Simulation summary

Compound, Space group, Case, Method, Result, experimental value
CuLaMgP2, No. 156, -, DFT-LDA, calculated band gap Eg 0.44 eV, -
LiSe2Zr, No. 164, -, WC, calculated band gap Eg 0.00 eV, -
IrMo4Nb2Pt, No. 6, -, PET-OMAD-S (machine-learned potential), average volume per atom 15.7 Å3/atom, -
ZnGeAs2, P-4m2, -, DFT (PBEsol), average volume per atom 22.4 Å3/atom, ZnGeAs2 (I-42d): volume 22.40 Å³/atom (diffraction)
As4Ga3In2Sb, No. 160, -, PET-OMat-S+D3(BJ) (machine-learned potential), formation enthalpy -0.15 eV per atom, -
Rh9Ta2Zr, No. 164, -1% uniaxial strain along [11-20], HSE06 hybrid DFT, average volume per atom 14.4 Å3/atom, -
CdHg4Se3Te2, Imm2, -0.8% biaxial strain in the (001) plane, r2SCAN meta-GGA, length of lattice vector a 4.467 angstrom; cell length b 4.467 angstrom; unit-cell edge length c 31.73 angstrom; crystal density 7.381 g/cm^3; mean nearest-neighbour distance 2.714 angstrom; shortest bond length from Cd to its first coordination sphere 2.675 angstrom, -
ZnCdSe2, Pmc21, -, r2SCAN0, calculated smallest direct gap 2.803 eV, "ZnCdSe2 (alloy, F-43m): band gap 2.1 eV (experimental value quoted from Adachi's 2009 compilation)"
CuPt2W, No. 47, -, PET-OMat-S (machine-learned potential), "modulus of rigidity (Hill average) 105.3 GPa; polycrystalline Young's modulus (Hill) 275.0 GPa; ν_VRH 0.306; speed of sound (longitudinal, polycrystalline) 4.576 km/s; transverse wave speed cT in a polycrystalline solid 2.420 km/s; Debye characteristic temperature from elastic data 328.6 K", -
Mg2O3Zn, No. 71, +0.8% uniaxial strain along [001], r2SCAN meta-GGA, maximum first-shell bond length around magnesium 2.115 angstrom; strain averaged over the two transverse directions -0.175 %, -
AlGaI8Li2, No. 5, +1.5% uniaxial strain along [001], SevenNet-l3i5 (machine-learned potential), "total energy per atom referenced to zero strain 0.133 meV per atom; uniaxial stress (+ tensile, − compressive) 0.062 GPa", -
ZrO2, P42/nmc, +3% uniaxial strain along [100], HSE06+BSE, n(589 nm) with excitonic effects 2.342, "ZrO2 (tetragonal, P42/nmc): refractive index 2.05 (film, visible region, approximate)"